[rVV10] GaInS2 (R3m): theoretical energy gap = 0.80 eV
[Stillinger-Weber (force field)] Cd3ZnS3Se (R3m), +2.4% biaxial strain in the (10-10) plane, other dimensions held: E(ε) − E(0) = 13.17 meV/atom, mean in-plane stress σ∥ (positive = tensile) = 3.485 GPa
[GGA-PBEsol] NbZrBa2O6 (P4/mmm): cell volume per atom = 14.2 Å³ per atom
[GGA-PBEsol] NbHfSi2 (Cmmm): density of electronic states g(E) within roughly 0.2 eV on either side of the Fermi level = 0.540 states/eV per atom
[PBE+D3(BJ)] W3NbS7Se (Pm), biaxially strained by +2% in the (001) plane, cell otherwise fixed: E(ε) − E(0) = 11.66 meV/atom, mean in-plane stress σ∥ (positive = tensile) = 5.116 GPa
[LDA] orthorhombic germanium(II) telluride, shear strain of +2.25% between the [001] and [010] directions (remark: doubtful): E(ε) − E(0) = 3.466 meV/atom, shearing stress = 1.770 GPa
[PBE+D3(BJ)] Mo2TeS3 (Cm), uniaxial strain ε = +1% along [001]: maximum distance from Te to its first-shell neighbors = 2.709 angstrom, average transverse strain = -0.191 %
[GGA-PBE] silicon(IV) oxide (I41/amd): a-axis length = 3.525 angstrom, c = 8.534 angstrom, ρ_calc = 3.763 g/cc, mean nearest-neighbor separation = 1.773 angstrom; vs experimental value: SiO2 (amorphous, fused quartz): density = 2200 kg/m³ (298 K)
[RPBE] rocksalt stannous telluride (Fm-3m): modulus of rigidity (Hill average) = 25.69 GPa, modulus of elasticity (Hill average) = 62.30 GPa, C11 = 101.7 GPa, C12 = 3.39 GPa, C44 = 16.12 GPa; vs experimental value: shear modulus = 20.8 GPa (isotropic average of measured elastic constants), Young's modulus = 51.2 GPa (ultrasonic pulse echo), C11 = 109.3 GPa (cubic, 293 K), C12 = 2.1 GPa (298 K), C44 = 9.7 GPa (single crystal)
[CHGNet 0.3.0 (machine-learned potential)] AlGa2P2Sb (Imm2), -0.75% biaxial strain parallel to (001): cell volume per atom = 23.1 Å³ per atom
[GGA-PBE] lead zirconate titanate 50/50 (P4/mmm): theoretical energy gap = 2.29 eV
[r²SCAN] 4H-cadmium diiodide: theoretical Eg^dir = 2.744 eV; vs experimental value: smallest direct gap = 3.8 eV (at an unstated temperature, by optical reflectivity, on a single crystal)
[PET-OMat-S (machine-learned potential)] Ga2AlInSb4 (Pmm2), +1.5% uniaxial strain along [010]: E(ε) − E(0) = 1.369 meV/atom, σ_uniaxial (tensile > 0) = 0.933 GPa
[GGA-PBE] Al2Cu5Pt (R-3m), P = 2 GPa: density of electronic states g(E) within roughly 0.2 eV on either side of the Fermi level = 0.267 states/eV per atom
[GGA-PBEsol] ZnSnPBi (Pmm2): formation energy per atom = 0.11 eV/atom
[GGA-PBEsol] FeNi (R-3m), uniaxial strain ε = -2% along [11-20]: density of electronic states g(E) within roughly 0.2 eV on either side of the Fermi level = 0.931 states/eV per atom, average vF = 3.404 10⁵ m/s, spin polarisation of the electronic states near the Fermi level = -40.57 %, maximum local spin moment = 2.345 Bohr magnetons, E(ε) − E(0) = 3.314 meV/atom, σ_uniaxial (tensile > 0) = -5.001 GPa; vs experimental value: unstrained Fe0.5Ni0.5 (alloy, Fm-3m): ordered moment = 2.6 μB (for Fe, neutron diffraction and magnetometry)
[GGA-PBEsol] AlYIn2N4 (Fmm2) (remark: doubtful: it relaxed to a cell whose proportions differ from the given one's by over 8%): cell volume per atom = 14.5 Å³ per atom
[LAK] TiHfN2 (P4/mmm), -1% biaxial strain parallel to (001): cell volume per atom = 10.7 Å³ per atom
[Stillinger-Weber (force field)] hexagonal diamond elemental silicon: cell volume per atom = 20.0 Å³ per atom; vs experimental value: Si (Fd-3m): volume = 20.02 Å³/atom (298 K, diffraction)
[PET-OMAD-S (machine-learned potential)] anatase hafnium(IV) oxide (I41/amd): modulus of rigidity (Hill average) = 28.38 GPa, modulus of elasticity (Hill average) = 81.10 GPa, C11 = 360.2 GPa, C12 = 105.6 GPa, C13 = 143.4 GPa, C33 = 227.4 GPa; vs experimental value: HfO2 (P21/c): shear modulus = 109.2 GPa (powder, sonic resonance at room temperature); HfO2 (phase not stated): Young's modulus = 220 GPa
[PET-MAD-S 1.6 (machine-learned potential)] Ti3HfO8 (C2/m), uniaxial strain ε = +1.5% along [010]: cell volume per atom = 11.0 Å³ per atom
[LDA] V3TiO8 (P2/m), P = 10 GPa: density of electronic states g(E) within roughly 0.4 eV on either side of the Fermi level = 0.555 states/eV per atom, spin polarisation of the electronic states near the Fermi level = 49.70 %, maximum local spin moment = 0.812 Bohr magnetons
[GGA-PBEsol] PbSi2N4 (Pm), P = 10 GPa: ρ_calc = 6.636 g/cc, mean nearest-neighbor separation = 1.802 angstrom, Pb-site bond length averaged over the 4 nearest neighbours = 2.105 angstrom
[GGA-PBE] full-Heusler Ga2IrLi: density of electronic states g(E) within roughly 0.2 eV on either side of the Fermi level = 0.390 states/eV per atom, average vF = 8.098 10⁵ m/s
[WC] Cd3Pd (Pm-3m) (remark: doubtful): average vF = 12.20 10⁵ m/s
[GFN1-xTB (tight binding)] zinc-blende CuCl (F-43m), +1.5% biaxial strain in the (110) plane: cell volume per atom = 21.1 Å³ per atom; vs experimental value: unstrained CuCl (F-43m): volume = 19.90 Å³/atom (diffraction)
[PBE+D3(BJ)] GaB3N3P (Pmm2): a-axis length = 2.807 angstrom, b lattice parameter = 6.675 angstrom, c = 5.043 angstrom, ρ_calc = 3.078 g/cc, mean nearest-neighbor separation = 1.553 angstrom
[LDA] VWSe2Te2 (P-6m2): density of electronic states g(E) within roughly 0.2 eV on either side of the Fermi level = 0.523 states/eV per atom, spin polarisation of the electronic states near the Fermi level = -8.12 %, maximum local spin moment = 0.547 Bohr magnetons
[MACE-MPA-0 (machine-learned potential)] antifluorite dipotassium telluride, biaxially strained by +1% in the (110) plane, cell otherwise fixed: E(ε) − E(0) = 0.980 meV/atom, mean in-plane stress σ∥ (positive = tensile) = 0.331 GPa
[PET-MAD-S 1.6+D3(BJ) (machine-learned potential)] HgZnS2 (Cm), +0.8% biaxial strain in the (001) plane: cell volume per atom = 22.4 Å³ per atom
[GGA-PBE] InAl2GaO6 (Cm), -1% biaxial strain parallel to (001): E(ε) − E(0) = 1.509 meV/atom, mean in-plane stress σ∥ (positive = tensile) = -1.815 GPa
[AM05+SOC] rutile tin(IV) oxide (P42/mnm), +2% biaxial strain parallel to (001): theoretical Eg^dir = 0.804 eV; vs experimental value: unstrained SnO2 (rutile, P42/mnm): band gap = 3.5 eV